Computed values

At the PBEsol level, SmYCo (Immm) (remark: doubtful) shows a density of states within about 0.2 eV of the Fermi level of 3.653 states/eV per atom, a spin polarisation near the Fermi level of 77.92 % and a largest spin moment on one atom of 5.540 μB.
At the PET-OMat-S (machine-learned potential) level, FeMgIn3 (Pm-3m) (remark: not the ground state) shows a lowest optical phonon at the zone centre (negative if imaginary) of 29.62 cm⁻¹.
According to r2SCAN, CoAl6Ge2 (P-62m) (P-62m-ordered, unlike-pair fraction 50%) has a lattice constant a of 6.612 Å, a lattice constant c of 3.731 Å, a density of 4.304 g/cm³ and a mean distance to the nearest neighbour of 2.464 Å.
According to PET-OMat-S (machine-learned potential), Cu6Sn (R-3m) (remark: without LO-TO splitting) has a highest zone-center phonon frequency of 211 cm⁻¹.
At the PBEsol level, V2WNb2 (R-3m) (remark: without LO-TO splitting) shows a highest zone-center phonon frequency of 253 cm⁻¹.
At the rVV10 level, C5FeS5 (C2/c) shows a volume of 22.2 Å³ per atom.
At the HSE06 level, Nb6CuP2 (P-62m) shows a density of states within about 0.2 eV of the Fermi level of 0.612 states/eV per atom.
At the r2SCAN level, HgZnSSe (P63mc) shows a mean electron effective mass of 0.07 electron masses.
At the r2SCAN level, Sn3CdO4 (Amm2) (at the lattice parameters of Sn3ZnO4) shows a density of states within about 0.2 eV of the Fermi level of 0.030 states/eV per atom.
At the HSE06 level, Au2InAsSe4 (I-4) (at the lattice parameters of Au2GaAsSe4) shows a theoretical smallest direct gap of 1.184 eV.
According to PET-OMat-S (machine-learned potential), Hf4MnCu (P4/mmm) has a formation energy of -0.11 eV per atom.
According to MACE-MPA-0 (machine-learned potential), CrFe3PtNi (Pm) has a formation energy of 0.03 eV per atom.
According to optB88-vdW, Cu3Ag3Sn2Bi2 (Pm) (remark: doubtful) has a density of states within about 0.2 eV of the Fermi level of 0.397 states/eV per atom.
At the HLE17 level, Mg2AsN3 (Cmc21) (+1.12% shear strain between [100] and [001]) shows a median energy of the optical transitions of 8.589 eV.
At the r2SCAN level, D022 NbPd3 (I4/mmm) (-2.4% biaxial strain in the (001) plane) (remark: doubtful: the average over energy may be far from the value at the Fermi level itself, and can even change the other way) shows a density of states within about 0.2 eV of the Fermi level of 0.455 states/eV per atom.
According to HSE06, YCuZnIn2 (I4mm) (remark: doubtful: it includes the strain energy of another functional's geometry) has a formation energy of -0.36 eV per atom.
At the HSE06 level, gamma-CuTi-type TiAg (uniaxial ε_[110] = +1.6%, ε⊥ = 0) shows a density of states within about 0.2 eV of the Fermi level of 0.283 states/eV per atom, an energy relative to the unstrained cell of 2.069 meV/atom and a uniaxial stress, positive in tension of 2.403 GPa.
According to PET-OMat-S (machine-learned potential), Pb3Zn3S4Te2 (P3m1) has a formation energy of -0.44 eV per atom.
At the PBEsol level, Pb3AsClBr2 (P4/mmm) shows a formation energy of -0.64 eV per atom.
According to optB88-vdW, SrZrTi2O7 (C2) (at the lattice parameters of CaZrTi2O7) (remark: doubtful) has a hole mass (harmonic mean over directions) of 2.610 m_e.
According to PET-OMAD-S (machine-learned potential), Ga5Al2N7 (Imm2) (Imm2-ordered, unlike-pair fraction 48%) has an energy relative to the Imm2 order with 29% unlike pairs of -2.455 meV/atom.
At the HSE06 level, Cu2GeS3 (Imm2) (ε_biax = +3% in the (100) plane) (remark: doubtful) shows a theoretical band gap of 0.77 eV. When unstrained Cu2GeS3 (Cc) is measured, the band gap is 1.59 eV (exciton photoluminescence).
According to LDA, C2P2Te3 (Pnma) has a hole mass (harmonic mean over directions) of 0.821 m_e.
According to r²SCAN+D3(BJ), Al5P3As2 (C2) has a theoretical smallest direct gap of 2.242 eV.
According to MACE-MPA-0 (machine-learned potential), TiCr2Ag9 (P4/mmm) has a bulk modulus of 87 GPa.
At the r²SCAN+rVV10 level, Pd2Se3 (R-3m) (under 3 GPa) shows a lattice constant a of 3.678 Å, a lattice constant c of 23.47 Å, a density of 8.148 g/cm³, a mean distance to the nearest neighbour of 2.514 Å, a shortest distance from Pd to its first shell of neighbours of 2.480 Å and a longest distance from Pd to its first shell of neighbours of 2.650 Å.
At the LDA level, InRhCo2C (P4/mmm) (remark: doubtful: it includes the strain energy of another functional's geometry) shows a formation energy of -0.09 eV per atom.
At the r²SCAN+rVV10 level, W3Mo3Ni2 (P4mm) shows a volume of 14.3 Å³ per atom.
At the PET-OMat-S (machine-learned potential) level, Mn3Se4 (Fd-3m) shows a formation energy of -0.44 eV per atom.
At the HSE06+D3(BJ) level, C6H7NO3 (P21/m) shows a theoretical band gap of 4.33 eV.
At the PET-OMat-S (machine-learned potential) level, LiNbPtZn (F-43m) shows a lowest optical phonon at the zone centre (negative if imaginary) of 170.1 cm⁻¹.
At the HSE06+BSE level, K2TlPO4 (Imm2) shows a binding energy of the lowest direct exciton of 0.951 eV, an energy of the lowest bright exciton of 4.107 eV and a refractive index at 589 nm with excitons of 1.937.